Simulation summary

formula; space group; case; method; result; measured
AlCo2; P-3m1, trigonal; (11-20) surface; r²SCAN; surface energy 2.3 J m-2; -
double perovskite CaMoO6Sr2; -; -; HSE06; calculated band gap 3.8 eV; optical gap = 2.7 eV (at room temperature, from the onset of optical absorption)
Ba2Cu2LaO8Ta; P4/mmm, tetragonal; (101) surface; r²SCAN; surface energy 1.1 J m-2; -
ClNa; -; -; r²SCAN; volume 22 Å3/atom; volume = 22.43 Å³/atom (298 K, diffraction)
Sc6IrO12; R-3; -; r²SCAN; volume 11 Å3/atom; -
BiO6Ru2; P-31m, trigonal; -; r²SCAN; "mass per unit volume 7.31 g cm⁻³; formation energy with respect to competing phases 28 meV per atom; E_coh per atom 4.71 eV/atom"; -
H2OSr; P21/m, monoclinic; -; AFQMC on cohesion (against r²SCAN); change in cohesive energy on going from DFT to auxiliary-field QMC -0.04 eV/atom; -
Mg2Rb2S3; C2/m, monoclinic; -; AFQMC on cohesion (with the RPA's size correction); "cohesive energy from auxiliary-field quantum Monte Carlo 3.54 eV/atom; correlation share of E_coh 31 %"; -
Al2CaN6Si2Sr; P1, triclinic; (010) surface; r²SCAN; surface energy 1.5 J m-2; -
Mn5O8; C2/m, monoclinic; (110) surface; r²SCAN; surface energy 1.1 J m-2; -
Ba3P6O6N8; P-3; (11-21) surface; r²SCAN; surface energy 0.9 J m-2; -
PtRuV2; Cmmm, orthorhombic; -; r²SCAN; "mass per unit volume 11.98 g cm⁻³; formation energy with respect to competing phases 41 meV per atom; E_coh per atom 5.79 eV/atom; electronic density of states at the Fermi level N(EF) 0.57 per eV per atom"; -
AuBiSr2; Fm-3m, cubic; (111) surface; r²SCAN; E_vac − E_VBM 2.9 eV; -
Nb4VO12; P1; -; r²SCAN+DMFT at 600 K, paramagnetic; "largest instantaneous local magnetic moment along one axis from DMFT 1.54 μB; largest long-lived local moment along one axis in paramagnetic DMFT 0.98 μB"; -
As3CuSn2; Cc, monoclinic; -; optB86b-vdW; formation energy 0.0 eV/atom; -
GeNiO2; C2/m, monoclinic; -; r²SCAN+U; net magnetization 0.0 μ_B/atom; -
La2N3Ti; C2/c, monoclinic; (010) surface; r²SCAN; vacuum work function 2.3 eV; -
CrB-type SiY; -; -; the RPA on the volume (on r²SCAN's orbitals); RPA equilibrium volume 21.41 Å3/atom; -
As2Ba3O8; R-3m, rhombohedral; -; r²SCAN; "modulus of elasticity in shear 36 GPa; elastic modulus 94 GPa"; -
Fe3Ir4; I4/mmm, tetragonal; -; r²SCAN; "modulus of elasticity in shear 113 GPa; elastic modulus 296 GPa"; -
Ba4Cl6O; P63mc, hexagonal; -; HSE06; formation energy -2.8 eV/atom; -
FeMn2O6Ta; R3, rhombohedral; -; r²SCAN+U; volume 11 Å3/atom; -
GeMn2Ni5; P4/mmm, tetragonal; -; r²SCAN; formation energy -0.2 eV/atom; -
Tl3HoS3; P21/m; (20-1) surface; r²SCAN+rVV10; surface energy 0.3 J m-2; -
Mg2O3Sr; Immm, orthorhombic; -; r²SCAN; formation energy -2.9 eV/atom; -
P4S9; P21/c; -; diffusion Monte Carlo on cohesion (with LDA's fixed nodes); E_coh (DMC) 3.26 eV/atom; -
Fe3GaZr2; P63/mmc, hexagonal; -; r²SCAN+DMFT at 600 K with a fixed double counting; "magnetic-ion contribution to the states at the poorer edge of the DMFT gap (0 if there is no gap or a wide band sets it) 0.00 %; average long-lived magnetic moment of the Fe atoms from DMFT 1.07 μB"; -
InSiTe3; R-3; -; rev-vdW-DF2; formation energy -0.2 eV/atom; -
CuIn3Sb2Te2; P-4m2; (001) surface; r²SCAN+rVV10; surface energy 0.4 J m-2; -
CaH4Sr; Pnma, orthorhombic; -; r²SCAN; formation energy -0.7 eV/atom; -
Rb2SnO2; P-1; -; r²SCAN+rVV10; calculated band gap 1.7 eV; -
SiPN3; P21; -; HSE06; "band strength A of the most intense infrared absorption with the HSE06 hybrid functional 1609 km/mol per formula unit; total IR intensity per unit volume (HSE06) 130.40 km/mol per Å³; fraction of the total IR intensity in the strongest line (HSE06) 22 %; maximum phonon frequency ω_max at Γ (HSE06, no NAC) 1350 cm^-1"; -